MACE-MPA-0+D3(BJ) (machine-learned potential) run on SbAlSe3 (R3m) (remark: without LO-TO splitting) finished: ω_max(Γ) = 304 cm-1
Stillinger-Weber (force field) run on cadmium mercury telluride (CdHgTe2) (R3m, No. 160) (remark: without LO-TO splitting) finished: ω_max(Γ) = 201 cm-1
CHGNet 0.3.0 (machine-learned potential) run on La6Sb3Se2S (C2/m), +3% uniaxial strain along [010], other dimensions held (remark: without LO-TO splitting) finished: ω_max(Γ) = 172 cm-1
HSE06 run on chalcopyrite AgGaS2, +1.5% uniaxial strain along [001], other dimensions held (remark: without LO-TO splitting) finished: ω_max(Γ) = 355 cm-1; vs expt.: unstrained AgGaS2 (I-42d): highest zone-centre phonon = 368 cm⁻¹ (a transverse E mode)
r²SCAN run on TiMo2Si2C5 (P3m1) (remark: without LO-TO splitting) finished: ω_max(Γ) = 796 cm-1
r²SCAN run on potassium bismuth fluoride (KBiF4) (I4_1/amd, No. 141) (remark: without LO-TO splitting) finished: ω_max(Γ) = 413 cm-1
PBEsol run on silver niobium oxide (AgNbO3) (R-3c, No. 167) (remark: without LO-TO splitting) finished: ω_max(Γ) = 862 cm-1
HSE06 run on ruthenium palladium nickel germanide (RuPd2NiGe2) (P-4m2, No. 115) (remark: without LO-TO splitting) finished: ω_max(Γ) = 285 cm-1